Crystal	Symmetry	Case	expt.	Functional	Calculated band gap [eV]
NbPd4	I4/m	(100) surface, 12.5 Å film	-	DFT-LDA	0.00
(101) tetragonal YbPb surface	P4/mmm, no. 123	11.0 Å thick film	-	HSE	0.00
SrS2O	Aea2	-	-	LAK	1.67
HfTiV2O8	-	slab cut parallel to the (100) plane, ≈10-Å-thick layer with the outermost O substituted by Se, indices in the ordered crystal's lattice basis	-	HISS	0.00
triclinic Ir4P3N5	P1, no. 1	-	-	HSE	0.97
Ti2Ru4PtAl3	R3m	-	-	HSE	0.00
(11-20) rhombohedral Ca4N2BrI surface	R-3m, no. 166	7.4 Å thick film	-	HISS+SOC	2.31
trigonal Hf2ZrS3Se3	P31m, no. 157	freestanding sheet, 3 ML	-	HSE06+D3	1.37
(010) monoclinic Ni3Si4 surface	C2/m, no. 12	7.2 Å thick film	-	HSE	0.00
(010) monoclinic Pt2GeSi2 surface	P2_1/m, no. 11	7.2 Å thick film	-	HSE	0.00
tetragonal CoNbGe2	P4/nmm, no. 129	-	-	vdW-DF3-opt2	0.00
(110) orthorhombic In2AsSb surface	Pmc2_1, no. 26	15.4 Å thick film	InAs0.50Sb0.50 (alloy, zinc blende, F-43m): band gap = 0.11 eV (film, 5 K, magneto-infrared transmission)	HSE	0.92
orthorhombic Pt5PdCo4Ni2	Imm2, no. 44	-	-	r2SCAN+rVV10	0.00
CsCdTlCl6	P312	(11-20) surface, 6.8 Å film	-	HSE	3.59
(001) tetragonal Ti4Pd4Au3 surface	I4/mmm, no. 139	15.7 Å thick film	-	GAM	0.00
Sr4SbTe2Cl	I4/mmm	-	-	HSE	1.78